{"compound": "tetragonal LaVO4", "method": "r2SCAN meta-GGA", "energy release (−ΔE) for reaction with water ice [eV per molecule]": 0.00}
{"compound": "Ba3Ga2O5Cl2", "space_group": "I2_13", "method": "r2SCAN meta-GGA", "crystal density [g/cm3]": 4.77, "energy relative to competing phases [meV per atom]": -14, "cohesive energy (E_coh) [eV atom⁻¹]": 5.07}
{"compound": "Y2NH2", "space_group": "P-3m1", "method": "DFT (PBE)", "crystal density [g/cm3]": 5.04, "energy relative to competing phases [meV per atom]": 6, "cohesive energy (E_coh) [eV atom⁻¹]": 4.74, "N(EF) [per eV per atom]": 0.32}
{"compound": "SrInN", "space_group": "P4/nmm", "method": "r2SCAN+rVV10", "free-carrier plasma frequency along the direction where it is highest [eV]": 4.62, "ħω_p,max − ħω_p,min [eV]": 3.04}
{"compound": "KRh2P2", "space_group": "I4/mmm", "method": "r2SCAN+rVV10", "frequency of the highest optical mode at q = 0 neglecting LO–TO splitting [cm^-1]": 397, "lowest optic-mode frequency ω_opt,min [cm^-1]": 106, "vibrational frequency of potassium moving in phase with its own copies [cm^-1]": 112}
{"compound": "SrAlF5", "space_group": "I4/m", "method": "r2SCAN meta-GGA", "average volume per atom [Å^3/atom]": 13, "experiment": "SrAlF5 (P21/c): volume 12.76 Å³/atom (295 K, diffraction)"}
{"compound": "CsLaF4", "space_group": "P4/mmm", "method": "r2SCAN meta-GGA", "average volume per atom [Å^3/atom]": 20}
{"compound": "B4P4N4Se3", "space_group": "Cm", "method": "r2SCAN meta-GGA", "theoretical EP at the smallest direct gap [eV]": 0.00}
{"compound": "MoO3", "space_group": "Pc", "method": "r2SCAN, for one domain at 0 K", "absolute value of the piezoelectric charge constant d33 along the c axis [pC/N]": 77.6}
{"compound": "cubic Zn(CN)2", "space_group": "P-43m", "method": "r2SCAN meta-GGA", "theoretical smallest direct gap [eV]": 6.53}
{"compound": "MgIBr", "space_group": "R3m", "method": "HSE06 hybrid DFT", "theoretical band gap [eV]": 4.2}
{"compound": "KAg2P", "space_group": "I4/mmm", "method": "r2SCAN+rVV10", "net spin moment [Bohr magnetons per atom]": 0.0}